Simulation summary

MEAM (force field) predicts that L12 CrNi$_3$ (uniaxial ε_[001] = +2%, ε$_⊥$ = 0) has a strain energy per atom of 3.319 meV per atom and a stress along the uniaxial loading direction (positive for tension) of 4.709 GPa.
hybrid DFT (HSE06) gives A15 Mo3Sn (Pm-3n) a volume of 16.3 Å^3/atom.
PBEsol+SOC predicts that Zr$_3$SnH (zirconium tin hydride) (Pm-3m, No. 221) (in the unit cell of Ti$_3$SnH) has a DOS near E$_F$ (about ±0.2 eV) of 0.952 states/eV per atom.
hybrid DFT (HSE06) gives La6As3P (Cm) (+1.5% uniaxial strain along [100]) a volume of 33.6 Å^3/atom.
MACE-MPA-0 (machine-learned potential) predicts that the Ru-Ir compound RuIr$_3$ (P4/mmm, No. 123) (in the unit cell of FeIr$_3$) has a max. Γ phonon freq. (computed cell) of 218.9 cm^-1.
DFT (r2SCAN) gives Na$_2$HfI$_6$ (sodium hafnium iodide) (R-3, No. 148) (remark: doubtful) an electron effective mass of 1.65 mₑ.
MACE-MPA-0 (machine-learned potential) gives LaAu2Zn2 (I4/mmm) (+0.5% uniaxial strain along [001]) a strain energy per atom of 0.048 meV per atom and a stress along the uniaxial loading direction (positive for tension) of 0.150 GPa.
CHGNet 0.3.0 (machine-learned potential) predicts that Pb$_3$SnSe$_4$ (lead tin selenide) (R-3m, No. 166) (-2% isotropic strain within the (0001) plane) has a volume of 29.3 Å^3/atom.
DFT (PBEsol) predicts that CdHf$_3$N$_4$ (cadmium hafnium nitride) (Pm-3m, No. 221) has a volume of 11.7 Å^3/atom.
DFT (r2SCAN) gives C$_2$Ga$_4$SSe (I-4, No. 82) (remark: doubtful: two programs disagree under PBEsol) a formation energy of -0.24 eV atom⁻¹.
SevenNet-0 (machine-learned potential) predicts that YIrInGa4 (P4/mmm) has a modulus of rigidity (Hill average) of 18.20 GPa, a polycrystalline Young's modulus (Hill) of 51.06 GPa, a c$_{11}$ of 118.7 GPa, a c$_{12}$ of 64.59 GPa, a c$_{13}$ of 73.15 GPa and a c$_{33}$ of 126.0 GPa.
DFT (PBEsol) predicts that yttrium monochloride (R-3m, No. 166) has a calculated E$_g$ of 0.00 eV.
hybrid DFT (HSE06) gives LaSn$_3$P$_4$ (lanthanum tin phosphide) (Pm-3m, No. 221) (remark: doubtful: it includes the strain energy of another functional's geometry) a ΔE$_{mix}$ vs. Fm-3m SnP and Fm-3m LaP of 138.1 meV per atom.
DFT (r2SCAN) predicts that As$_2$Ge$_2$HfZr (P4mm, No. 99) has a 300 K lattice-scattering resistivity in the basal plane of 14.90 μΩ-cm, a c-axis resistivity due to electron-phonon scattering at 300 K of 91.06 μΩ-cm, an electron-phonon coupling strength λ of 0.500 and an electronic mean free path ℓ at 300 K of 8.375 nm.
DFT (r2SCAN) gives wurtzite zinc selenide (P6$_3$mc, No. 186) (-0.5% strain applied along the [11-20] axis) (remark: without LO-TO splitting) a maximum zone-center phonon frequency (no LO-TO splitting) of 214 cm^-1. Experiment gives unstrained ZnSe (zinc blende, F-43m) a highest zone-centre phonon of 205 cm⁻¹ (powder, 300 K, Raman scattering).
DFT (LDA) predicts that CsKZnSiTe4 (I222) has a formation energy of -0.61 eV atom⁻¹.
DD-RSH-CAM gives In2AlP2As (Cm) (at 1.5 GPa) a calculated E$_g$ of 1.79 eV.
DFT (PBEsol) gives the Fe-Ni compound Fe$_3$Ni$_2$ (I4/mmm, No. 139) a net spin moment of 1.71 μ_B/atom. When Fe0.6Ni0.4 (alloy, Fm-3m) is measured, the saturation moment per atom is 1.8 μB (experimental value quoted from Swartzendruber et al.).
DFT (PBEsol) predicts that Mg3BN3 (P63/mmc) has a formation energy of -0.94 eV atom⁻¹.
DFT (r2SCAN) predicts that AlInSb$_2$ (aluminum indium antimonide) (P-4m2, No. 115) has a volume of 32.2 Å^3/atom.
hybrid DFT (HSE06) gives the Ti-Rh-Cu compound TiRhCu (C2/c, No. 15) (+4.5% isotropic strain within the (010) plane) a frequency of the lowest Γ-point optical mode (negative values denote imaginary frequencies) of 35.39 cm^-1.
hybrid DFT (HSE06) gives TiMoCu$_2$Ge$_4$ (titanium molybdenum copper germanide) (P4mm, No. 99) (remark: doubtful: it includes the strain energy of another functional's geometry) a formation energy of -0.21 eV atom⁻¹.
HSE12 gives La$_2$MnO$_4$ (lanthanum manganese oxide) (I4/mmm, No. 139) (pressure: 16 GPa) a net spin moment of 0.00 μ_B/atom.
DFT (LDA) predicts that CaPdCuGe$_2$ (calcium palladium copper germanide) (I-4m2, No. 119) has a DOS near E$_F$ (about ±0.2 eV) of 0.447 states/eV per atom.